Simulation summary

When HfLa2Pt4Ti2Zr in C222, no. 21 is calculated with DFT-HSE06, the computed band gap is 0.00 eV. We ran HSE06+D3(BJ) on P2S3O2 in C2/c and found that its computed band gap is 0.00 eV. When Br4C in I-42m, no. 121 (under 2 GPa pressure) is calculated with HISS+SOC, the computed band gap is 4.32 eV. In the lab, unstrained As2SeTe2 (amorphous) shows an optical gap of 0.89 eV (optical absorption edge). We ran DFT-HSE06 on As2SeTe2 in R-3m, no. 166 (in the Sc2SeTe2 lattice) and found that its computed band gap is 0.75 eV. We ran DFT-HSE06 on Al4SSe4Te in Pmm2, no. 25 and found that its computed band gap is 3.28 eV. We ran DFT-HSE06 on Pb4SiSn5 in Cm, no. 8 and found that its computed band gap is 0.00 eV. In the lab, unstrained As2Te3 (alpha, monoclinic, C2/m) shows a band gap of 0.46 eV. When beta-As2Te3 in R-3m, no. 166 (under uniaxial strain of +1.6% in the [0001] direction) is calculated with HSE06+D3, the computed band gap is 0.47 eV. We ran vdW-DF2 on Ta7NbC4 in Pm and found that its computed band gap is 0.00 eV. When Ga5Al3As8 in R3m is calculated with DFT-HSE06, the computed band gap is 1.66 eV. We ran DD-r2SCANH on As2Br2OSe in Pm, no. 6 and found that its computed band gap is 2.36 eV. When unstrained Si2Ti (face-centred orthorhombic, Fddd) is measured, the band gap is 0 eV (a metal, no gap). We ran v2-sregTM on C40 Si2Ti (uniaxially strained by +1.5% along [1-100], zero transverse strain) and found that its computed band gap is 0.00 eV. We ran DFT-HSE06 on Bi2Cu2O4SSeTi in Cmcm, no. 63 and found that its computed band gap is 0.91 eV. We ran DFT-HSE06 on LiO8Sb3 in C2/m, no. 12 and found that its computed band gap is 1.99 eV. We ran DFT-HSE06 on GaMg2O8Sc3 in R-3m, no. 166 and found that its computed band gap is 5.46 eV. We ran WC on AuInSr in Pnma, no. 62 (+0.75% isotropic strain within the (001) plane) and found that its computed band gap is 0.00 eV. We ran DFT-r2SCAN on Ag2GeS2Se2Zn in Fmm2, no. 42 (in the Ag2CdGeS2Se2 lattice) and found that its computed band gap is 0.24 eV. We ran DD-r2SCANH on Ga2MgS2Se2 in C2, no. 5 and found that its computed band gap is 3.08 eV. When FMg6NSi2 in Fm-3m, no. 225 (-1.6% isotropic strain within the (111) plane) is calculated with DFT (LDA), the computed band gap is 0.00 eV. We ran SCAN+rVV10 on TiNbCu4Al2 in P4/mmm (+2% biaxial strain in the (001) plane) and found that its computed band gap is 0.00 eV. When Ni5Os4 in I4/mmm, no. 139 is calculated with DFT-HSE06, the computed band gap is 0.00 eV. In the lab, unstrained In2O3 (phase not stated) shows an optical gap of 3.7 eV (direct). When In2O3 in Cmc21 (+1.5% biaxial strain in the (001) plane) is calculated with evGW0@r2SCAN, the computed band gap is 2.85 eV. When AlBMn in C2/m, no. 12 (+1.2% isotropic strain within the (001) plane) is calculated with DFT-HSE06, the computed band gap is 0.70 eV. We ran M06 on Cd3MgS2Se2 in Cmmm, no. 65 and found that its computed band gap is 1.13 eV. When Al4B2N2As3P in P1 is calculated with WC (remark: doubtful: the gap is so narrow that the bands may be crossed or inverted), the computed band gap is 0.09 eV.